rigid-ion Morse (force field) predicts that magnesium titanium trioxide (space group I4/mcm, tetragonal) (P = 6 GPa) has a V/N of 10.3 Å3/atom. Measurements on MgTiO3 (R-3) at ambient pressure find a volume of 10.25 Å³/atom (diffraction).